{"formula": "Li2ReO3", "sg": "C2/m", "xc": "r2SCAN meta-GGA", "net magnetization [μ_B/atom]": 0.00}
{"formula": "Na2PtH4", "sg": "I4/mmm", "xc": "a fit to the RPA's screening (on r2SCAN's bands)", "inverse screening length [Å⁻¹]": 1.17}
{"formula": "Ce3Ni2Sn7", "sg": "Cmmm", "xc": "r2SCAN meta-GGA", "E_form [eV per atom]": -0.61}
{"formula": "SrCaP2Se6", "sg": "P-1", "xc": "HSEsol", "volume per atom [Å3/atom]": 25.3}
{"formula": "CuCrF6", "sg": "R-3", "case": "element: Cu", "xc": "PBEsol+U+V", "average U value from linear response theory [eV]": 8.30, "mean extended Hubbard parameter V for metal–ligand pairs (linear response) [eV]": 1.26, "d-state share of the valence band edge calculated with PBEsol+U+V [%]": 30}
{"formula": "tetragonal Mn3Ge", "sg": "I4/mmm", "xc": "GGA-PBE", "maximum atomic magnetic moment μ_max [μ_B]": 2.82, "net magnetization [T]": 0.23, "unsigned degree of spin polarisation at EF [%]": 63, "energy advantage of parallel spin alignment over the best alternative arrangement [meV per magnetic atom]": -99, "measured": "ordered moment 3.4 μB (D0_22, for Mn, 298 K, composition Mn3.4Ge, site I), saturation magnetisation 0.09 T (D0_22, 298 K)"}
{"formula": "Li2Ti2MoOF14", "sg": "I4_1/a", "xc": "r2SCAN+rVV10", "volume per atom [Å3/atom]": 12.5}
{"formula": "ScF3", "sg": "Pnma", "xc": "r2SCAN meta-GGA", "E_form [eV per atom]": -4.22, "measured": "ScF3 (Pm-3m): formation enthalpy -1629.2 kJ/mol, or -4.2214 eV/atom (298 K)"}
{"formula": "CaMn2(OH)8", "sg": "I4_1/a", "xc": "r2SCAN+U+rVV10", "calculated direct band gap [eV]": 2.54}
{"formula": "Li5AlS4", "sg": "I-42m", "xc": "GGA-PBE", "net magnetization [μ_B/atom]": 0.00}
{"formula": "Ti7Cl16", "sg": "Pnnm", "xc": "r2SCAN+rVV10", "volume per atom [Å3/atom]": 20.8, "measured": "volume 21.57 Å³/atom (diffraction)"}
{"formula": "MgHgSiS4", "sg": "I-4", "xc": "a fit to the RPA's screening (on r2SCAN's bands)", "inverse screening length [Å⁻¹]": 1.21}
{"formula": "GdRhPb2", "sg": "Cmcm", "xc": "r2SCAN meta-GGA", "mass per unit volume [g/cc]": 11.75, "decomposition energy ΔEd (compound minus competing phases) [meV atom⁻¹]": 38, "crystal binding energy relative to isolated atoms [eV per atom]": 4.27, "electronic density of states at the Fermi level N(EF) [per eV per atom]": 0.35}
{"formula": "Ag2AuTl2In4", "sg": "I4/mmm", "xc": "r2SCAN meta-GGA", "mass per unit volume [g/cc]": 9.45, "decomposition energy ΔEd (compound minus competing phases) [meV atom⁻¹]": 53, "crystal binding energy relative to isolated atoms [eV per atom]": 2.63, "electronic density of states at the Fermi level N(EF) [per eV per atom]": 0.37}
{"formula": "NaCuHfS3", "sg": "Cmcm", "xc": "r2SCAN meta-GGA", "mass per unit volume [g/cc]": 5.21, "decomposition energy ΔEd (compound minus competing phases) [meV atom⁻¹]": 7, "crystal binding energy relative to isolated atoms [eV per atom]": 4.77}
{"formula": "RbCr5Te2Se6", "sg": "C2/m", "xc": "r2SCAN meta-GGA", "maximum atomic magnetic moment μ_max [μ_B]": 2.96, "net magnetization [T]": 0.52, "energy advantage of parallel spin alignment over the best alternative arrangement [meV per magnetic atom]": 8}